CsGeSbI6 in P312 (under an applied pressure of 2 GPa) was studied in PBE0, where its calculated band-gap energy equals 3.49 eV.
Within r2SCAN+SOC, Ta2V2CN in P3m1 is found to have a calculated band-gap energy of 0.00 eV.
Sc2InN3 in Cmcm was studied in HSE06, where its calculated band-gap energy equals 1.75 eV.
CsMgZn3As3 in Pmm2 was studied in PBEsol, where its calculated band-gap energy equals 0.23 eV.
ZrCu5Sb in P4/mmm was studied in AM05, where its calculated band-gap energy equals 0.00 eV.
Within HSE12s, orthorhombic Cu2GeSe3 in Imm2 (-1% biaxial strain in the (010) plane) (remark: doubtful) is found to have a calculated band-gap energy of 0.35 eV. Measurements on unstrained Cu2GeSe3 (Imm2) find a band gap of 0.78 eV.
Sc2Ni2Ge in Immm (under biaxial strain of +1% in the (010) plane) was studied in MS1, where its calculated band-gap energy equals 0.00 eV.
Sr5TeSe4 in I4/mmm (under an applied pressure of 1 GPa) was studied in HSE06, where its calculated band-gap energy equals 2.68 eV.
Mo5RhAl2 in P-4m2 was studied in PBEsol, where its calculated band-gap energy equals 0.00 eV.
Within PBEsol, CuPdIn in C2/m (keeping the PtPdIn lattice) is found to have a calculated band-gap energy of 0.00 eV.
Within HSE06, HfTi3Zn2 in P4mm is found to have a calculated band-gap energy of 0.00 eV.
Within DD-PBE0, SnSiS2Se2 in C2 is found to have a calculated band-gap energy of 3.02 eV.
LiHfIrSn in F-43m was studied in PBEsol, where its calculated band-gap energy equals 1.78 eV.
InGa2B2As5 in R3m (at 1.5 GPa) was studied in r2SCAN, where its calculated band-gap energy equals 0.00 eV.
Within evGW0@r2SCAN, BaCaSiS4 in P21/m is found to have a calculated band-gap energy of 4.55 eV.
CrAu4 in C2/m (under biaxial strain of +4.5% in the (001) plane) was studied in HSE06, where its calculated band-gap energy equals 0.00 eV.
Within TASK, rhombohedral Al4C3 in R-3m (-4.5% uniaxial strain along [1-100], other dimensions held) is found to have a calculated band-gap energy of 1.53 eV. Experimentally, unstrained Al4C3 (R-3m) has a band gap of 2.0 eV (approximate value).
Within optB86b-vdW, BaAlAu2Zn in I-4m2 (on the lattice of BaMgAu2Zn) is found to have a calculated band-gap energy of 0.00 eV.
Within LAK, MgHfIrAl in F-43m is found to have a calculated band-gap energy of 1.29 eV.
RbK4AuP2 in R-3m was studied in HISS, where its calculated band-gap energy equals 2.06 eV.
Sr2Cu2Zn in Immm was studied in optB86b-vdW, where its calculated band-gap energy equals 0.00 eV.
Within r2SCAN-L, Ga2AlPSb2 in P3m1 is found to have a calculated band-gap energy of 0.00 eV.
AgSc4Zr in P4/mmm (keeping the MgSc4Zr lattice) was studied in HSE06, where its calculated band-gap energy equals 0.00 eV.
Cs2Se (caesium selenide) in Fm-3m was studied in PBEsol, where its calculated band-gap energy equals 1.84 eV.